First-principles data

r2SCAN+rVV10 predicts that (NH$_4$)$_2$HAsO$_4$ in P2$_1$/c has a mass density of 2.09 g/cm^3, a decomposition energy (negative if stable) of 8 meV atom⁻¹ and a cohesion energy of 3.67 eV atom⁻¹. As measured, it has a density of 1.989 g/cm³ (monoclinic, single crystal). r2SCAN+D4 gives orpiment (As2S3) in P21/c a net spin moment of 0.0 μ_B/atom. DFT (r2SCAN) predicts that magnesium iridium germanide (MgIrGe) in P4/nmm has a cell volume per atom of 17 Å³/atom. r2SCAN+U predicts that lithium magnesium iron fluoride (LiMgFeF$_6$) in Cmm2 has a net spin moment of 0.0 μ_B/atom. DFT (r2SCAN) predicts that Al2SmLa3 in Pmc21 (remark: 4f moments left out) has a net spin moment of 0.0 μ_B/atom. DFT (r2SCAN) predicts that NaC$_2$N$_3$ in C2 has a mass density of 2.14 g/cm^3, a decomposition energy (negative if stable) of 32 meV atom⁻¹ and a cohesion energy of 5.33 eV atom⁻¹. r2SCAN+U predicts that Cs2KMoF6 in Fm-3m (remark: the magnetic order is undecided) has a largest atom-resolved magnetic moment of 1.75 μB, a J$_s$ of 0.18 T and an energy advantage of parallel spin alignment over the best alternative arrangement of 0.0 meV per magnetic atom. r2SCAN+U predicts that vanadium oxide (VO) in P3m1 has a ΔH$_f$ of -2.1 eV atom⁻¹. Experiment gives VO (cubic, Fm-3m) a formation enthalpy of -432 kJ/mol. HSEsol gives CsLuPoTe in I2$_1$2$_1$2$_1$ a cell volume per atom of 48 Å³/atom. r2SCAN+rVV10 gives the Mg-Bi compound Mg$_9$Bi$_8$ in R$\bar{3}$m a calculated energy gap of 0.0 eV. DFT (PBE) predicts that YSbO$_2$S in P2/c has a calculated lowest direct bandgap of 1.36 eV. r2SCAN+U gives FePO$_4$ in Cmcm a largest atom-resolved magnetic moment of 3.98 μB, a J$_s$ of 0.00 T and an energy advantage of parallel spin alignment over the best alternative arrangement of -23 meV per magnetic atom. As measured, FePO4 (Pnma) has an ordered moment of 4.15 μB (for Fe, at 2 K, by neutron diffraction, on a powder). DFT (r2SCAN) gives strontium manganese nickel antimonide (Sr$_2$Mn$_2$NiSb$_4$) in P4mm a mass density of 6.07 g/cm^3, a cohesion energy of 3.44 eV atom⁻¹ and a density of states at the Fermi level of 0.367 per eV per atom. hybrid DFT (HSE06) predicts that PdBrCl in P$\bar{1}$ has a calculated lowest direct bandgap of 2.46 eV. r2SCAN+U predicts that Ti6O11 in C2/m has a cell volume per atom of 12 Å³/atom. As measured, Ti6O11 (C2/m) has a volume of 11.48 Å³/atom (diffraction). DFT (r2SCAN) gives the Ta-Pd compound TaPd$_2$ in Immm a cell volume per atom of 16 Å³/atom. In the lab, it shows a volume of 15.36 Å³/atom (diffraction).